{"compound": "KAlTe2", "space_group": "I4/mcm", "method": "PET-OMAD-S+D3(BJ) (machine-learned potential)", "formation energy [eV atom⁻¹]": -0.75}
{"compound": "monoclinic ordered Zr0.5Ti0.5Te2", "space_group": "P2/m", "system": "-3% uniaxial strain along [001], other dimensions held", "method": "HSE06+D3(BJ)", "total energy per atom referenced to zero strain [meV/atom]": 8.030, "σ_uniaxial (tensile > 0) [GPa]": -3.372}
{"compound": "trigonal Sn2O", "space_group": "P-3m1", "method": "DFT (PBEsol)", "lowest q = 0 optical phonon frequency ν_opt (minus sign if imaginary) [cm⁻¹]": -148.2}
{"compound": "Y2ScAlN4", "space_group": "Pmmm", "method": "r2SCAN+SOC", "formation energy [eV atom⁻¹]": -1.60}
{"compound": "monoclinic Pb3Zn3Te5Se", "space_group": "Cm", "method": "r2SCAN+rVV10", "remark": "doubtful", "electron band mass [m0]": 0.27}
{"compound": "cubic Cs2NaInH6", "space_group": "Fm-3m", "method": "r2SCAN+D3(BJ)-ATM", "V/N [Å³ per atom]": 17.0}
{"compound": "hexagonal germanium(IV) oxide", "system": "+0.8% uniaxial strain along [1-100]", "experimental value": "unstrained GeO2 (P3121): volume 13.54 Å³/atom (298 K, diffraction)", "method": "r2SCAN meta-GGA", "V/N [Å³ per atom]": 13.6}
{"compound": "hexagonal ordered Sn0.5Ge0.5", "space_group": "P-6m2", "system": "-3% uniaxial strain along [0001], other dimensions held", "method": "DFT-LDA", "D(E) averaged from about 0.2 eV below to about 0.2 eV above EF [states/eV per atom]": 0.055, "total energy per atom referenced to zero strain [meV/atom]": 10.40, "σ_uniaxial (tensile > 0) [GPa]": -4.039}